{"formula": "MoReS3Se", "sg": "P3m1", "case": "-1.5% biaxial strain in the (0001) plane", "xc": "optB88-vdW", "density of states within about 0.2 eV of the Fermi level [states/eV per atom]": 0.339}
{"formula": "GaAl3O6", "sg": "R3", "case": "+1.5% uniaxial strain along [0001]", "xc": "PBEsol", "energy relative to the unstrained cell [meV/atom]": 2.209, "uniaxial stress, positive in tension [GPa]": 5.674}
{"formula": "CsMgBi", "sg": "P4/nmm", "xc": "PBEsol", "remark": "doubtful", "mean electronic relative permittivity": 9.978, "long-wavelength refractive index (mean over directions)": 3.159}
{"formula": "ordered MgSn₀.₅Si₀.₅N₂", "sg": "#82", "case": "-2% biaxial strain in the (001) plane", "xc": "PBEsol", "volume [Å³ per atom]": 12.0}
{"formula": "Zr₃C", "sg": "#167", "xc": "MACE-MPA-0 (machine-learned potential)", "formation energy [eV per atom]": -0.41}
{"formula": "ZrTi6N7", "sg": "C2/m", "xc": "PBEsol", "formation energy [eV per atom]": -1.93}
{"formula": "potassium hexabromoselenate", "sg": "#225", "case": "at 1 GPa", "xc": "LDA", "theoretical smallest direct gap [eV]": 1.667}
{"formula": "cubic BaZrO3", "sg": "Pm-3m", "case": "started as Amm2", "xc": "PBEsol", "volume [Å³ per atom]": 14.7, "experimental value": "volume = 14.73 Å³/atom (diffraction)"}
{"formula": "VGaGe₂", "sg": "#160", "xc": "rev-vdW-DF2", "volume [Å³ per atom]": 16.9}
{"formula": "Sn3As4", "sg": "P63/m", "xc": "PBE", "density of states within about 0.4 eV of the Fermi level [states/eV per atom]": 0.289}
{"formula": "WHfO₅", "sg": "#107", "xc": "PBEsol", "lattice constant a [Å]": 5.275, "lattice constant c [Å]": 9.653, "density [g/cm³]": 5.469, "mean distance to the nearest neighbour [Å]": 1.863}
{"formula": "BiSbSeTe₂", "sg": "#44", "xc": "PBE", "volume [Å³ per atom]": 31.8}
{"formula": "Ti₂CN", "sg": "#123", "case": "at 8 GPa", "xc": "PBEsol", "volume [Å³ per atom]": 9.3}
{"formula": "GaInAsSb", "sg": "P3m1", "xc": "SevenNet-l3i5 (machine-learned potential)", "shear modulus (Hill average) [GPa]": 19.42, "Young's modulus (Hill average) [GPa]": 50.51, "elastic constant C11 [GPa]": 68.03, "elastic constant C12 [GPa]": 27.70, "elastic constant C13 [GPa]": 28.42, "elastic constant C33 [GPa]": 74.57}
{"formula": "CoPt₃GeSi₃", "sg": "#6", "case": "-1% biaxial strain in the (001) plane", "xc": "r2SCAN", "volume [Å³ per atom]": 14.3}
{"formula": "potassium cobalt trifluoride", "sg": "#123", "case": "+0.8% uniaxial strain along [110]", "xc": "PBEsol", "lattice constant a [Å]": 4.010, "lattice constant c [Å]": 8.105, "density [g/cm³]": 3.950, "mean distance to the nearest neighbour [Å]": 2.172, "shortest distance from F to its first shell of neighbours [Å]": 2.005, "longest distance from F to its first shell of neighbours [Å]": 2.026, "experimental value": "unstrained KCoF3 (cubic perovskite, Pm-3m): density = 3.821 g/cm³ (298 K, X-ray density)"}
{"formula": "W2ZrS6", "sg": "P3m1", "xc": "PBE+D3(BJ)", "formation energy [eV per atom]": -1.04}
{"formula": "AlScGaInO₆", "sg": "#8", "case": "+0.75% biaxial strain in the (001) plane", "xc": "PBEsol", "remark": "doubtful", "hole mass (harmonic mean over directions) [m_e]": 3.158}
{"formula": "Ta₂N₂PCl", "sg": "#7", "case": "-2% biaxial strain in the (010) plane", "xc": "PBE", "theoretical band gap [eV]": 0.00}
{"formula": "GaB₂As₂Sb", "sg": "#156", "xc": "PET-OMAD-S (machine-learned potential)", "bulk modulus [GPa]": 91}
{"formula": "TaGeC2", "sg": "P63mc", "xc": "r2SCAN", "volume [Å³ per atom]": 13.2}
{"formula": "MnSeTe", "sg": "#14", "case": "-2.4% uniaxial strain along [001]", "xc": "PBEsol", "net magnetic moment [μB per atom]": 0.28}
{"formula": "Ag4HfSe2S2", "sg": "P-421m", "xc": "r2SCAN", "remark": "doubtful: it includes the strain energy of another functional's geometry", "formation energy [eV per atom]": -0.58}
{"formula": "CaMgTe2", "sg": "P3m1", "case": "+2.4% biaxial strain in the (0001) plane", "xc": "PBEsol", "energy relative to the unstrained cell [meV/atom]": 3.694, "mean in-plane stress, positive in tension [GPa]": 0.596}